First-principles data

compound & space group & system & theory & remark & result & experiment \\
\hline
Zr2Ti6Tc & P-31m & - & r2SCAN & - & site magnetic moment (max.) 0.56 μB; magnetic polarization J 0.00 T; Fermi-level spin polarization magnitude 0.00 %; energy by which FM order is favored over the best competing order -21 meV per magnetic atom & - \\
rock-salt nickel oxide & - & temperature: 300 & Boltzmann equation in PET-OMat, on a structure that the potential relaxed and DFT didn't & without scattering by spins & isotropic average of the lattice thermal conductivity κ$_{l}$ at room temperature from MLP-based BTE calculations 33.04 W/m-K; phonon thermal conductivity in the direction of highest conductivity at room temperature from Boltzmann transport calculations with an ML potential 33.04 W/m-K; smallest eigenvalue of κ$_{lat}$ (ML potential, phonon BTE, T = 300 K) 33.04 W/m-K; lattice thermal conductivity anisotropy ratio κ$_{max}$/κ$_{min}$ at room temperature (BTE, machine-learned potential) 1.00; MLIP-BTE average κ$_{lat}$ at room temperature with no isotope scattering 33.83 W/m-K; lattice thermal conductivity along the a axis at room temperature from the Boltzmann transport equation with a machine learning interatomic potential 33.04 W/m-K & thermal conductivity 30 W/(m K) (300 K) \\
rhombohedral N2 Na1 O2 Sc2 Zr1 & R$\bar{3}$m, #166 & - & r2SCAN+rVV10, for the best-conducting or the mean polarisation & - & ħω at interband Im ε = 1 (best-conducting or mean polarization) 1.74 eV; first plasmon energy E$_{p}$ (best-conducting or mean polarisation) 1.64 eV & - \\
tetragonal ordered Mg$_{0.75}$Hg$_{0.25}$Te & I$\bar{4}$2m, #121 & - & r2SCAN+rVV10 & - & formation enthalpy -0.80 eV per atom & - \\
hexagonal B1 H1 Se1 & P6$_{3}$mc, #186 & - & HSE06+D3 & - & computed VBM–CBM gap 4.06 eV & - \\
(130) monoclinic K1 Mo1 O5 Sb1 surface & P2$_{1}$/c, #14 & - & r2SCAN+rVV10 & perhaps lowered by a distortion & γ$_{surf}$ 0.45 J m-2 & - \\
orthorhombic Dy2 Mg1 N6 Ta2 W1 & Cmcm, #63 & - & r2SCAN & 4f moments left out & total magnetic moment per atom 0.00 Bohr magnetons per atom & - \\
trigonal In1 Se3 Si1 & P$\bar{3}$1m, #162 & - & r2SCAN+rVV10 & - & total magnetic moment per atom 0.00 Bohr magnetons per atom & - \\
(211) tetragonal Al1 Sb2 Ta5 surface & I4/mcm, #140 & - & r2SCAN+rVV10 & - & γ$_{surf}$ 2.10 J m-2 & - \\
tetragonal Ag1 In1 Se4 Si1 & I$\bar{4}$, #82 & bands: hse06, direction: fastest, kelvin: 300, field: 100, length: 50 & ensemble Monte Carlo (on r2SCAN's valleys corrected by HSE06) & - & mean electron velocity over the first 50 nm of travel (E = 100 kV/cm) 2.31 10⁷ cm/s; μ$_{e}$ along the field (Monte Carlo) 560 cm2/V·s & - \\
(0001) trigonal Ag7 Al3 B4 Cd3 Ti1 surface & P3m1, #156 & - & r2SCAN & - & γ$_{surf}$ 0.77 J m-2 & - \\
tetragonal Br2 Cl4 Cs2 Sn1 & I4/mmm, #139 & temperature: 300 & r2SCAN & - & r2SCAN Boltzmann-transport lattice thermal conductivity κ$_{l}$ along the best-conducting direction at room temperature 0.41 W/m-K; κ$_{L}$ (avg., isotopically pure, 300 K, r2SCAN-BTE) 0.39 W/m-K; r2SCAN BTE 4ph share of heat-carrying phonon scattering at room temperature 28.5 %; phonon mean free path at 50% cumulative lattice thermal conductivity at room temperature (BTE, r2SCAN) 6.3 nm; lattice thermal conductivity along the a axis at room temperature from the Boltzmann transport equation with r2SCAN 0.41 W/m-K; lattice contribution to the thermal conductivity along b at room temperature (Boltzmann transport, r2SCAN meta-GGA) 0.41 W/m-K & - \\